First-principles data

Crystal  Symmetry  Functional  Volume [Å³ per atom]  experiment
2H-CdI₂  #164  r2SCAN+rVV10  35.9  CdI2 (P3m1): volume = 35.47 Å³/atom (diffraction)